DFT results

According to PW91, monoclinic HfTiV<sub>2</sub>Si<sub>4</sub> (hafnium titanium vanadium silicide) (Pm) has an average DOS within approximately ±0.2 eV of the Fermi level of 0.637 states/eV per atom. At the GGA-PBE level, trigonal Cu<sub>2</sub>InAlO<sub>4</sub> (copper indium aluminum oxide) (P-3m1) (-1.5% uniaxial strain along [0001], other dimensions held) shows a strain energy of 3.788 meV atom⁻¹ and a uniaxial stress (tension positive) of -6.356 GPa. At the DFT-LDA level, hexagonal intermetallic Hf<sub>9</sub>Nb (P-6m2) (at 10 GPa) shows an average DOS within approximately ±0.2 eV of the Fermi level of 0.956 states/eV per atom. At the GGA-PBEsol level, cubic perovskite CsHgF<sub>3</sub> (Pm-3m) (-1.2% biaxial strain in the (001) plane) shows a lowest zone-centre optic mode frequency (negative when imaginary) of 59.52 1/cm and an average ε<sub>∞</sub> of 3.313. According to HSE06@PBE, Ge₃SSeTe (Cm, monoclinic) (+1.6% [001] uniaxial strain) has a calculated E<sub>g</sub>^dir of 0.273 eV. At the PBE+D3(BJ) level, trigonal InGa<sub>3</sub>Te<sub>2</sub>Se<sub>2</sub> (P3m1) (-2.4% biaxial strain in the (0001) plane) shows a strain energy of 9.789 meV atom⁻¹ and a mean biaxial stress (tension positive) of -2.331 GPa. At the DFT-LDA level, LiBeAs (P4/nmm) (-2% uniaxial strain along [100]) (remark: without LO-TO splitting) shows a highest optical phonon frequency at Γ of 580 1/cm. According to PET-OMat-S (machine-learned potential), orthorhombic ordered Ta<sub>0.5</sub>Nb<sub>0.5</sub>N (Imm2) (Imm2 order with 58% unlike pairs) has a formation energy per atom of -1.17 eV atom⁻¹. At the PW91 level, an atomically thin sheet of BiSb<sub>3</sub>Se<sub>6</sub> shows an electron affinity of 4.93 eV. According to vdW-DF2, tetragonal La<sub>2</sub>Sb (lanthanum antimonide) (I4/mmm) has an average DOS within approximately ±0.2 eV of the Fermi level of 1.464 states/eV per atom. According to GGA-PBEsol, gamma-silicon nitride (+0.8% biaxial strain in the (001) plane) has a strain energy of 1.881 meV atom⁻¹ and a mean biaxial stress (tension positive) of 4.574 GPa. At the Tersoff (force field) level, Ge7Si3 (R3m) (+1.5% uniaxial strain along [0001]) shows an average volume per atom of 22.0 A^3/atom. According to GGA-PBE, monoclinic intermetallic CuZr (Cm) (+3% biaxial strain in the (010) plane) has an average DOS within approximately ±0.2 eV of the Fermi level of 1.077 states/eV per atom, a strain energy of 14.06 meV atom⁻¹ and a mean biaxial stress (tension positive) of 3.940 GPa. At the PBEsol+D3(BJ) level, cubic perovskite potassium trifluorozincate (Pm-3m) shows a static relative permittivity of 9.1. As measured, KZnF3 (Pm-3m) has a static permittivity of 8.6 (single crystal, infrared reflectivity at room temperature). According to GGA-PBEsol, BeCdSeS (Pmm2) has an average electron effective mass of 0.18 mₑ. According to GFN1-xTB (tight binding), trigonal Si<sub>3</sub>Ge<sub>2</sub>Sn (P3m1) (+0.5% uniaxial strain along [0001]) has a strain energy of 0.232 meV atom⁻¹ and a uniaxial stress (tension positive) of 0.599 GPa. At the PBE0 level, orthorhombic KNbO<sub>3</sub> (potassium niobium oxide) (Amm2) (remark: doubtful: the cell may not be fully relaxed) shows a calculated band gap E<sub>g</sub> of 4.07 eV. According to PET-OMat-S (machine-learned potential), rhombohedral Li<sub>2</sub>BiNbO<sub>6</sub> (lithium bismuth niobium oxide) (R3) (remark: without LO-TO splitting) has a highest optical phonon frequency at Γ of 731 1/cm. According to MACE-MPA-0 (machine-learned potential), tetragonal BaCaNb<sub>2</sub>O<sub>6</sub> (barium calcium niobium oxide) (P4mm) has a second-order elastic constant C<sub>44</sub> of 41.68 GPa, a Poisson's ratio ν<sub>H</sub> in the Hill approximation of 0.309, a longitudinal acoustic velocity (polycrystalline average) of 6.499 km s⁻¹, a transverse acoustic velocity v<sub>T</sub> in polycrystalline form of 3.416 km s⁻¹ and a θ<sub>D</sub> from the mean sound velocity of 473.5 K. At the HSE06@PBE level, rhombohedral Ga<sub>7</sub>Te<sub>10</sub> (gallium telluride) (R32) (-1.2% uniaxial strain along [1-100]) shows a calculated band gap E<sub>g</sub> of 1.59 eV. According to rigid-ion Morse (force field), rhombohedral ordered Mg<sub>0.5</sub>Zn<sub>0.5</sub>O (R-3m) (+2% uniaxial strain along [0001]) has an average volume per atom of 9.4 A^3/atom. At the PET-OMat-S (machine-learned potential) level, orthorhombic Na<sub>5</sub>LiS<sub>6</sub> (sodium lithium sulfide) (Amm2) (-2.25% biaxial strain in the (001) plane, other dimensions held) shows a strain energy of 4.481 meV atom⁻¹ and a mean biaxial stress (tension positive) of -1.553 GPa. According to rVV10, rhombohedral GaAlPSb (R3m) has a formation energy per atom of -0.24 eV atom⁻¹. At the SevenNet-l3i5 (machine-learned potential) level, tetragonal intermetallic Ag<sub>3</sub>Al (I4/mmm) shows a formation energy per atom of -0.07 eV atom⁻¹.